Ge3O11Pb5 in P3, trigonal by DFT-LDA → stiffness matrix element C33 100 GPa, stiffness matrix element C44 21.1 GPa, stiffness matrix element C66 21.6 GPa [experimental value: C33 = 93 GPa (298 K, ultrasonic pulse superposition), C44 = 22.4 GPa (298 K, ultrasonic pulse superposition), C66 = 21.1 GPa (298 K, ultrasonic)]